First-principles data

[PBEsol] BaY2ZnSe5 (I4/mcm): theoretical minimum direct band gap = 0.439 eV
[HSE06] CsMgZn3As3 (Pmm2): theoretical band gap = 1.05 eV
[DD-RSH-CAM] MgZn3S3Se (P3m1), on the lattice of CdZn3S3Se: theoretical minimum direct band gap = 3.393 eV
[PBEsol] TiCrRu₄Ir₂ (Cmmm, orthorhombic): density of states N(E) averaged over approximately E_F ± 0.4 eV = 0.971 states/eV per atom, isotropic shear modulus μ (Hill approximation) = 165.4 GPa, E_Hill = 421.4 GPa, maximum phonon frequency at Γ (simulation cell) = 252.3 cm^-1, mixing energy relative to TiCrIr₆ and TiCrRu₆ in the P4/mmm structure = -32.81 meV atom⁻¹, Poisson's ratio ν_H in the Hill approximation = 0.274
[BEEF-vdW] HgCd₅S₃Se₃ (P3m1, trigonal): V/N = 28.8 A^3/atom
[PBEsol] TaTiN2 (Pmn21): density of states N(E) averaged over approximately E_F ± 0.2 eV = 0.525 states/eV per atom, isotropic shear modulus μ (Hill approximation) = 62.68 GPa, E_Hill = 172.2 GPa, Poisson's ratio ν_H in the Hill approximation = 0.374, longitudinal sound speed in the polycrystalline material = 6.008 km/s, isotropic aggregate V_S = 2.698 km/s
[PBEsol] BaCa (R-3m): density of states N(E) averaged over approximately E_F ± 0.2 eV = 1.417 states/eV per atom, Fermi velocity averaged over the Fermi surface = 2.814 10⁵ m/s, direction-averaged Drude plasma frequency = 2.763 eV, basal-plane Drude plasma energy ħω_p = 2.840 eV, Drude plasma energy ħω_p along the c axis = 2.602 eV, bulk resistivity × MFP, directional mean = 22.17 10⁻¹⁶ Ω m²
[PBEsol] Cu₂HgBrCl₂I (P1, triclinic), (001)-plane biaxial strain: +1.6%, cell clamped out of plane: E(ε) − E(0) = 1.875 meV atom⁻¹, mean in-plane stress σ_∥ (positive = tensile) = 0.675 GPa
[r2SCAN] RbZnSb (P63/mmc): V/N = 33.7 A^3/atom
[HSE06] Pt₉CdIn₂ (P-3m1, trigonal): density of states N(E) averaged over approximately E_F ± 0.4 eV = 0.594 states/eV per atom
[r2SCAN+rVV10] MnGe2SeTe2 (P3m1) (remark: not the ground state): mass per unit volume = 6.029 g cm⁻³, average nearest-neighbor distance ⟨d_NN⟩ = 2.793 Å, lattice constant a = 4.097 Å, lattice parameter c = 10.12 Å, ⟨d_NN⟩ (Mn site, 3-fold coordination) = 2.646 Å
[PBEsol] MgBeHg₂Te₄ (I-42m, tetragonal) (remark: without LO-TO splitting): highest optical phonon frequency at Γ = 421 cm^-1
[TPSS] lead disulfide (I4/mcm, tetragonal): formation energy per atom = -0.35 eV/atom
[HISS] YCuAs (P6₃/mmc, hexagonal): density of states N(E) averaged over approximately E_F ± 0.2 eV = 0.429 states/eV per atom
[MACE-MPA-0 (machine-learned potential)] CdHgC₄N₄Se₃S (P1, triclinic): formation energy per atom = 0.17 eV/atom
[r2SCAN] Cs₂SiCl₅I (I4mm, tetragonal): mass per unit volume = 3.361 g cm⁻³, average nearest-neighbor distance ⟨d_NN⟩ = 2.613 Å, lattice constant a = 7.647 Å, lattice parameter c = 10.11 Å, ⟨d_NN⟩ (Si site, 5-fold coordination) = 2.224 Å
[PBE0] monoclinic Cu2SiS3 (Cc), +1.2% uniaxial strain along [001]: theoretical band gap = 3.13 eV; vs experimental value: unstrained Cu2SiS3 (Cc): band gap 2.56 eV (powder)
[r2SCAN+rVV10] Ge₂SSe₃ (P-1, triclinic): density of states N(E) averaged over approximately E_F ± 0.4 eV = 0.291 states/eV per atom
[PBEsol] Ag₃SO₄F (P-43m, cubic), [110] axis strained uniaxially by -3%: softest optical mode frequency at q = 0 (negative if unstable) = 23.72 cm^-1
[PBEsol] distrontium diphosphate (C2/m, monoclinic), shear strain of +1.12% between the [001] and [010] directions: softest optical mode frequency at q = 0 (negative if unstable) = 51.66 cm^-1, ⟨ε_∞⟩ = 2.734, directionally averaged long-wavelength refractive index = 1.653
[HISS+SOC] Hg4Zn3Se2Te5 (R3m), +2.4% biaxial strain in the (11-20) plane: E(ε) − E(0) = 9.926 meV atom⁻¹, mean in-plane stress σ_∥ (positive = tensile) = 2.156 GPa
[vdW-DF-C09] YPd₂Ge₂ (I4/mmm, tetragonal), [100] axis strained uniaxially by +1%: density of states N(E) averaged over approximately E_F ± 0.2 eV = 0.499 states/eV per atom, E(ε) − E(0) = 0.220 meV atom⁻¹, longitudinal stress in uniaxial tension (+) or compression (−) = 0.849 GPa
[PBEsol] KNa₂Sb (Fm-3m, cubic): isotropic shear modulus μ (Hill approximation) = 13.82 GPa, E_Hill = 33.85 GPa, C11 = 33.10 GPa, C12 = 14.21 GPa, C44 = 17.83 GPa
[RS-DDH] GaAl3N4 (R3m): theoretical band gap = 4.73 eV; vs experimental value: Al0.75Ga0.25N (alloy, wurtzite, P63mc): band gap 5.25 eV (film, 300 K, deep-UV photoluminescence)